Calculated properties

We ran PBE on ordered Hf0.5Zr0.5O2 [P-4m2] (+4.5% shear deformation between [001] and [110]) (remark: without LO-TO splitting) and found that its highest phonon wavenumber at q = 0 (without LO–TO splitting) is 639 cm^-1.
When TaMo2Co8Ni [Pmm2] is calculated with MACE-MPA-0 (machine-learned potential), the ΔHf is -0.09 eV atom⁻¹.
When WReO6 [Pmma] is calculated with LDA, the average volume per atom is 11.7 Å^3/atom.
When Zr6TiGeO16 [C2] (under biaxial strain of -3.6% in the (001) plane) is calculated with r²SCAN, the lattice parameter along the a axis is 11.21 Å, the b-axis length is 4.852 Å, the lattice parameter c is 10.29 Å, the theoretical density is 5.908 g/cm³, the ⟨dNN⟩ is 1.946 Å and the smallest first-neighbour distance of oxygen is 1.763 Å.
We ran mBJ on CaMnO3 [Pm-3m] (at 2.5 GPa) and found that its theoretical VBM–CBM gap is 1.70 eV. Measurements on CaMnO3 (Pnma) at ambient pressure find an optical gap of 1.55 eV (at room temperature, from the onset of optical conductivity).
We ran PET-OMat-S (machine-learned potential) on GaBNP [P3m1] (remark: doubtful: it includes the strain energy of another functional's geometry) and found that its ΔHf is -0.32 eV atom⁻¹.
When Li2PdAu [Fm-3m] is calculated with PET-OMat-S (machine-learned potential), the c11 is 65.84 GPa, the c12 is 67.98 GPa and the c44 is 43.22 GPa.
When YMn2GeC [Cmcm] (AFM, alternating (100) planes) is calculated with optB86b-vdW (remark: doubtful: it includes the strain energy of another functional's geometry), the energy difference ΔE with respect to the ferromagnetically initialised state is 45.13 meV per Mn atom.
We ran PBEsol on KLaSn2O6 [P4/mmm] and found that its theoretical density is 6.354 g/cm³, its ⟨dNN⟩ is 2.183 Å, its lattice parameter along the a axis is 4.045 Å, its lattice parameter c is 8.169 Å and its average Sn-site bond length (6 nearest neighbors) is 2.045 Å.
When Nb3WIr4Si4 [Pm] is calculated with MACE-MPA-0 (machine-learned potential), the minimum optical phonon frequency ω_min at the Γ point (imaginary modes negative) is 83.29 cm^-1.
We ran PBE+D3(BJ) on Al3GaO6 [R-3] (R-3 order with 50% unlike pairs) and found that its theoretical VBM–CBM gap is 4.91 eV. Measurements on Al3GaO6 (alloy, R-3c) find a band gap of 7.88 eV (film, XPS energy-loss onset).
We ran LDA on ordered Ge0.25Si0.75 [Imm2] (under biaxial strain of +1% in the (010) plane) and found that its average volume per atom is 20.7 Å^3/atom.
When a 2D form of HfZrTiSe6 (in-plane strain: +1.5%, biaxial) is calculated with WC, the theoretical smallest direct gap is 0.623 eV.
When Zr2VRu3Si3 [Amm2] is calculated with LDA, the theoretical VBM–CBM gap is 0.00 eV.
When B2NP [Cmm2] is calculated with PBE+D3(BJ), the CBM effective mass is 0.42 m_e.
When Na2Zn2O3 [P21/c] (-2.4% biaxial strain in the (100) plane) is calculated with CHGNet 0.3.0 (machine-learned potential), the average volume per atom is 13.0 Å^3/atom. Experimentally, unstrained Na2Zn2O3 (P21/c) has a volume of 12.91 Å³/atom (diffraction).
We ran TPSS on ZrVN2 [P-6m2] and found that its DOS within ~0.2 eV of EF is 0.502 states/eV per atom.
We ran MACE-MPA-0 (machine-learned potential) on LiPtF6 [R-3] (+1% uniaxial strain along [0001]) and found that its average volume per atom is 13.8 Å^3/atom.
We ran r2SCAN+D3(BJ) on Si4C [Cm] (under biaxial strain of +1% in the (0001) plane) and found that its DOS within ~0.2 eV of EF is 0.079 states/eV per atom.
We ran PBEsol on LiCl [P63mc] and found that its average volume per atom is 20.1 Å^3/atom. In the lab, LiCl (Fm-3m) shows a volume of 17.00 Å³/atom (diffraction).
When MgCo2 [P63/mmc] (spins alternating (11-20) planes) is calculated with LDA, the electron spin polarization in an energy window around EF is -13.12 %, the largest on-site spin moment is 0.325 μB and the total energy with respect to the ferromagnetically initialised solution is 14.25 meV per Co atom.
When δ-WN is calculated with PBE, the average volume per atom is 10.3 Å^3/atom. Measurements on it find a volume of 10.23 Å³/atom (diffraction).
We ran PBEsol on TaNbAsP [Cm] (-1.5% uniaxial strain parallel to [010]) and found that its theoretical VBM–CBM gap is 0.00 eV.
We ran LDA on MgZn2O3 [P3m1] and found that its average volume per atom is 11.4 Å^3/atom.
When Na2IrO3 [C2/m] is calculated with PBEsol, the lattice parameter along the a axis is 5.476 Å, the b-axis length is 9.457 Å, the lattice parameter c is 5.565 Å, the theoretical density is 7.000 g/cm³, the ⟨dNN⟩ is 2.118 Å and the β (conventional cell) is 109.5 degrees. Experimentally, it has a = 5.43, b = 9.4, c = 5.61 Å (single crystal, single-crystal XRD, on the paper's own axes).
We ran r²SCAN on HfZr2GeO8 [Amm2] and found that its theoretical VBM–CBM gap is 3.26 eV.
When CuGaSSe [Aem2] is calculated with PET-OMAD-S (machine-learned potential), the average volume per atom is 19.9 Å^3/atom.
When L10 FePd (1.5 GPa) is calculated with LDA, the total magnetic moment per atom is 1.57 μB per atom. In experiments on Fe0.5Pd0.5 (alloy, Fm-3m) at ambient pressure, the saturation moment per atom is 1.586 μB.
When hawleyite (CdS) (-0.75% uniaxial strain parallel to [111]) is calculated with PET-OMat-S (machine-learned potential), the average volume per atom is 26.1 Å^3/atom. As measured, unstrained CdS (F-43m) has a volume of 24.81 Å³/atom (diffraction).
When SnGePbSiO8 [Imm2] is calculated with SevenNet-l3i5 (machine-learned potential) (remark: without LO-TO splitting), the highest phonon wavenumber at q = 0 (without LO–TO splitting) is 746 cm^-1.
When SrCaSi [Pnma] (+2% biaxial strain in the (001) plane) is calculated with r²SCAN, the lattice parameter along the a axis is 8.262 Å, the b-axis length is 5.037 Å, the lattice parameter c is 8.959 Å, the theoretical density is 2.775 g/cm³, the ⟨dNN⟩ is 3.120 Å and the smallest first-neighbour distance of strontium is 3.249 Å. In the lab, SrCaSi (Pnma) shows a = 8.108, b = 4.944, c = 9.17 Å (single crystal, single-crystal X-ray diffraction, on the paper's own axes).
When ZnV2O6 [C2] (under biaxial strain of +0.75% in the (001) plane) is calculated with PBEsol (remark: doubtful), the lattice parameter along the a axis is 9.967 Å, the theoretical density is 3.609 g/cm³, the maximum distance from Zn to its first-shell neighbors is 1.946 Å and the lattice strain Δd/d0 of the (001) planes is -0.267 %.